According to rev-vdW-DF2, the (11-20) surface of IrPd2Sn4 (space group R-3m) (10.5 Å film) has a vacuum work function of 4.64 eV.
At the PET-MAD-S 1.6 (machine-learned potential) level, In substituting for Ga in Y5Ru2Ga (space group Fmmm) (1 in 4) shows a ΔE_sub of -0.07 eV.
According to DFT-HSE06, the (110) surface of Pt (space group I4/mmm) (7.1 Å film) has a calculated Eg of 0.00 eV. Measurements on bulk Pt (Fm-3m) find a band gap of 0 eV (a metal, no gap).
At the PBEsol+D3(BJ) level, Cs3Cl2Br (11-20) (space group P-3m1) (12.4 Å thick film) shows a valence band maximum below the vacuum level of 5.07 eV.
At the SCAN level, W_Ta (site 1 of 3) in Ta5Al3 (space group Cmmm) (1/20 substitution) shows a DOS near EF (about ±0.4 eV) of 0.558 states/eV per atom.
According to DFT-PBEsol, a (110)-oriented slab of Ga2NP (~9 Å thick, indexed on the ordered crystal's axes, outermost P replaced by Sb) has a valence band maximum below the vacuum level of 5.24 eV.
According to DFT-PBEsol, VWRh6 (space group P-6m2) has a DOS near EF (about ±0.4 eV) of 0.690 states/eV per atom.
According to DFT (LDA), IrCo4Al5 (space group Cmmm) has a DOS near EF (about ±0.4 eV) of 0.461 states/eV per atom.
According to r2SCAN+D3(BJ), neutral V_Hg in mercuric oxide (space group C2/c) (36-atom simulation cell) has an average outward displacement of the defect's nearest neighbors of 0.826 Å and a largest displacement of a host atom of 0.851 Å.
At the DFT-r2SCAN level, lutetium scandate (100) (space group Pnma) (5.6 Å thick film) shows a valence band maximum below the vacuum level of 5.92 eV.
According to DFT-HSE06, BaRu2O6 (100) (space group Pbam) (6.0 Å thick film) has a vacuum work function of 4.37 eV.
According to DFT (LDA), Cu2CdSiS4 (100) (space group I-42m) (8.1 Å thick film) has a valence band maximum below the vacuum level of 5.60 eV.